Crystal & Space group & System & experiment & Functional & Remark & Result \\
\hline
ordered LiCl$_{0.8}$Br$_{0.2}$ & #71 & at p = 7.5 GPa & - & PET-OMAD-S (machine-learned potential) & - & V/N 14 Å3/atom \\
HfNi12Ga3 & P4/mmm & -1% biaxial strain in the (001) plane & - & LDA & - & V/N 11 Å3/atom \\
HfSiO$_{4}$ & #164 & - & HfSiO4 (amorphous): band gap = 6.0 eV & LDA & - & calculated energy gap 3.8 eV \\
Ti$_{2}$NbN$_{3}$ & #164 & - & - & SevenNet-l3i5 (machine-learned potential) & - & lowest zone-center optical phonon frequency (negative if imaginary) 128.7 cm-1 \\
Li4Cl3Br & Cmmm & - & - & GGA-PBE & - & conduction-band effective mass 0.45 m0 \\
Sn2CGe & P-4m2 & at 6 GPa & - & PET-OMat-S (machine-learned potential) & - & lowest zone-center optical phonon frequency (negative if imaginary) 64.33 cm-1 \\
6H-RbMgF$_{3}$ & - & under biaxial strain of +2.4% in the (0001) plane & - & GGA-PBEsol & - & strain perpendicular to the (0001) plane -1.289 % \\
CsSbP$_{2}$O$_{8}$ & #147 & [0001] axis strained uniaxially by -1.6% & - & LDA & - & calculated energy gap 3.1 eV \\
MnTaSe$_{2}$Te$_{2}$ & #187 & - & - & revPBE & not the ground state & DOS within ~0.2 eV of E$_{F}$ 0.596 states/eV per atom; spin polarization P close to the Fermi level -1.09 %; maximum spin magnetic moment on a single atom 3.028 Bohr magnetons \\
GePb3C3Sn & Pm & +2% biaxial strain in the (100) plane & - & GGA-PBEsol & - & calculated energy gap 0.0 eV \\
ordered Ga$_{0.5}$Al$_{1.5}$BP$_{3}$ & #8 & under biaxial strain of -4.5% in the (100) plane & - & PBEsol+D3(BJ) & - & calculated smallest direct gap 0.410 eV \\
TiAl & #47 & P4/mmm-type ordering & - & PET-OMat-S (machine-learned potential) & - & V/N 16 Å3/atom \\
BiMn$_{2}$SbO$_{6}$ & #146 & - & - & RPBE & doubtful: it includes the strain energy of another functional's geometry & formation enthalpy -1.3 eV atom⁻¹ \\
La$_{2}$O$_{3}$ & #191 & initial structure: P321 & La2O3 (P-3m1): band gap = 5.9 eV & GGA-PBEsol & - & calculated energy gap 1.4 eV \\
cubic BaTiO$_{3}$ & - & - & - & PBEsol+U & doubtful & orientationally averaged effective hole mass (harmonic average) 1.143 m0 \\
ordered Ga$_{0.5}$Sc$_{0.5}$N & #8 & in the GaAlN$_{2}$ lattice & - & GGA-PBE & - & average nearest-neighbor distance 1.905 angstrom; mean distance d$_{avg}$ of the 4 nearest atoms from the Sc site 1.999 angstrom \\
ordered Cd$_{0.5}$Zn$_{0.5}$S$_{0.75}$Se$_{0.25}$ & #156 & under biaxial strain of +1% in the (0001) plane & - & Stillinger-Weber (force field) & - & lowest zone-center optical phonon frequency (negative if imaginary) 31.16 cm-1 \\
tetragonal PbTiO$_{3}$ & - & under biaxial strain of +0.8% in the (110) plane & - & mBJ & doubtful & conduction-band effective mass 1.12 m0 \\
Sm$_{6}$Co$_{2}$Ga & #71 & - & - & GGA-PBE & - & unit cell dimension a 9.439 angstrom; unit-cell parameter b 9.804 angstrom; cell length c 10.04 angstrom \\
PtTe & R-3m & - & volume = 22.65 Å³/atom (diffraction) & LDA & - & V/N 22 Å3/atom \\
CsO & Immm & +3% uniaxial strain along [001] & unstrained CsO (Immm): volume = 26.11 Å³/atom (diffraction) & GGA-PBEsol & - & V/N 26 Å3/atom \\
w-BN & - & [0001] axis strained uniaxially by +3% & unstrained BN (wurtzite, P63mc): a = 2.55 Å (300 K), density = 3.49 g/cm³ (calculated from X-ray data) & LDA & - & unit cell dimension a 2.519 angstrom; cell length c 4.300 angstrom; D$_{calc}$ 3.487 g cm⁻³; average nearest-neighbor distance 1.551 angstrom; shortest B–neighbor distance in the first coordination shell 1.551 angstrom; longest center-to-vertex distance in the B coordination polyhedron 1.612 angstrom \\
TiCo$_{6}$Ge$_{3}$Si$_{3}$ & #156 & - & - & GGA-PBEsol & - & DOS within ~0.4 eV of E$_{F}$ 0.721 states/eV per atom; maximum spin magnetic moment on a single atom 0.000 Bohr magnetons \\
MoCoNi & I4mm & - & - & MACE-MPA-0 (machine-learned potential) & without LO-TO splitting & top zone-centre optical mode 212 cm-1 \\
ordered Zn$_{0.5}$Hg$_{0.5}$S$_{0.5}$Te$_{0.5}$ & #25 & - & - & GGA-PBEsol & - & lowest zone-center optical phonon frequency (negative if imaginary) 31.78 cm-1 \\
BaCr2SnO6 & P4/mmm & - & - & GGA-PBEsol & - & DOS within ~0.2 eV of E$_{F}$ 0.504 states/eV per atom; spin polarization P close to the Fermi level 96.49 %; maximum spin magnetic moment on a single atom 1.954 Bohr magnetons \\
ordered W$_{0.5}$Mo$_{0.5}$Se$_{2}$ & - & 2D sheet, +2.25% in-plane uniaxial strain perpendicular to the shortest lattice vector, other dimensions fixed & - & WC & - & E$_{vac}$ − E$_{CBM}$ 3.9 eV \\
WSeTe & #36 & - & - & rev-vdW-DF2 & - & V/N 23 Å3/atom \\
AlNbO$_{4}$ & #115 & - & - & PW91 & - & V/N 10 Å3/atom \\
ReW$_{3}$Se$_{4}$Te$_{4}$ & #156 & - & - & rVV10 & - & formation enthalpy -0.1 eV atom⁻¹ \\
Ga$_{2}$S$_{3}$ & #167 & under biaxial strain of +1.2% in the (0001) plane & unstrained Ga2S3 (Cc): volume = 21.34 Å³/atom (294 K, diffraction) & CHGNet 0.3.0 (machine-learned potential) & - & V/N 20 Å3/atom \\
AgCu2Sn & Amm2 & -1% biaxial strain in the (100) plane & - & GGA-PBEsol & - & V/N 15 Å3/atom \\